First-principles data

r2SCAN meta-GGA gives intermetallic PuIn₃ (space group #221) (remark: not the ground state) a volume of 25 Å³ per atom.
DFT (PBEsol) predicts that SmSF (space group #129) (under an applied pressure of 12 GPa) has a volume of 15 Å³ per atom. As measured, SmSF (P4/nmm) at ambient pressure has a volume of 17.18 Å³/atom (diffraction).
MACE-MPA-0 (machine-learned potential) predicts that the cadmium gold antimonide CdAuSb (space group #186) has a volume of 24 Å³ per atom.
r2SCAN meta-GGA predicts that the vanadium hafnium tantalum silicide VHf₂TaSi₄ (space group #47) has a volume of 16 Å³ per atom.
SOGGA gives Mn₆CN₂ (space group #162) (under an applied pressure of 15 GPa) a volume of 9 Å³ per atom.
AM05 gives GaCuSTe (space group #9) a volume of 22 Å³ per atom.
DFT (PBEsol) predicts that intermetallic BaAu₅ (space group #191) has a volume of 22 Å³ per atom. In experiments on it, the volume is 21.23 Å³/atom (diffraction).
CHGNet 0.3.0 (machine-learned potential) gives CdLi₂SiS₂Se₂ (space group #9) (-0.75% (001) biaxial strain) a volume of 23 Å³ per atom.
PET-OMat-S (machine-learned potential) gives Ba2IrCuAl4 (space group Amm2) (-1.2% biaxial strain in the (100) plane) a volume of 24 Å³ per atom.
MACE-MPA-0 (machine-learned potential) gives the sodium nickel oxide Na₂NiO₃ (space group #12) a volume of 11 Å³ per atom.
r2SCAN meta-GGA predicts that BaNbP2 (space group R-3m) has a volume of 23 Å³ per atom.
HSE06+D3 predicts that LaF₂I (space group #166) (-3% (0001) biaxial strain) has a volume of 21 Å³ per atom.
MACE-MPA-0 (machine-learned potential) predicts that the lead tin sulfide Pb₂SnS₃ (space group #164) has a volume of 26 Å³ per atom.
DFT (PBEsol) gives intermetallic Fe₂Co₉Pd (space group #156) (-2% uniaxial strain parallel to [0001]) a volume of 11 Å³ per atom.
CHGNet 0.3.0+D3(BJ) (machine-learned potential) predicts that CuLiPb₂S₂F₂ (space group #115) (-3.6% (001) biaxial strain) has a volume of 16 Å³ per atom.
HSEsol predicts that intermetallic CaIrPb₂ (space group #63) (+1% (001) biaxial strain) has a volume of 24 Å³ per atom.
HSE06 hybrid DFT gives the hafnium nickel sulfide HfNi₄S₄ (space group #121) a volume of 16 Å³ per atom.
DFT-LDA predicts that GaSiTe₃ (space group #12) has a volume of 28 Å³ per atom.
r²SCAN+D3(BJ) predicts that C₈H₆Se₂ (space group #14) (under an applied pressure of 3 GPa) has a volume of 10 Å³ per atom.
r²SCAN+SOC gives In₈N₇Sb (space group #115) a volume of 17 Å³ per atom.
r2SCAN meta-GGA predicts that ordered Cd₀.₅Hg₀.₅S₀.₇₅Se₀.₂₅ (space group #6) (-0.75% (010) biaxial strain) has a volume of 26 Å³ per atom.
PET-OMat-S (machine-learned potential) gives Ga₄BP₅ (space group #160) a volume of 19 Å³ per atom.
r²SCAN+rVV10 predicts that the molybdenum platinum telluride MoPt₂Te₆ (space group #12) has a volume of 26 Å³ per atom.
DFT (PBEsol) predicts that the vanadium chromium manganese germanide VCrMnGe (space group #216) (remark: doubtful) has a volume of 12 Å³ per atom.
PET-OMAD-S (machine-learned potential) gives ordered In₀.₂Ga₀.₈P₀.₂As₀.₈ (space group #160) (under an applied pressure of 6 GPa) a volume of 21 Å³ per atom.
HSE06+D3(BJ) predicts that the titanium arsenide TiAs₄ (space group #65) has a volume of 18 Å³ per atom.
DFT (PBEsol) predicts that ZnLa5S8 (space group I-4) has a volume of 23 Å³ per atom.
HSE06 hybrid DFT predicts that intermetallic PtAg₂Sn₄ (space group #12) has a volume of 22 Å³ per atom.
N12 gives lanthanum bismuthide (LaBi) (space group #123) a volume of 31 Å³ per atom.
PET-OMAD-S (machine-learned potential) gives magnesium orthosilicate (Mg₂SiO₄) (space group #164) (-2.25% uniaxial strain parallel to [1-100]) a volume of 10 Å³ per atom. Experimentally, unstrained Mg2SiO4 (Pnma) has a volume of 10.37 Å³/atom (295 K, diffraction).
DFT-LDA gives KInF3 (space group R3) a volume of 17 Å³ per atom.
r2SCAN meta-GGA gives Ba2SnTiO6 (space group Fm-3m) a volume of 13 Å³ per atom.